NaH (Fm-3m) by revPBE -> volume 14.8 Å³/atom; vs lab value: volume 14.53 Å³/atom (diffraction)
HfTiO4 (Pmn21), -3.6% biaxial strain in (010), no Poisson relaxation by DFT-PBEsol -> mean distance to the nearest neighbour 1.870 Å, shortest distance from Ti to its first shell of neighbours 1.768 Å, longest distance from Ti to its first shell of neighbours 1.988 Å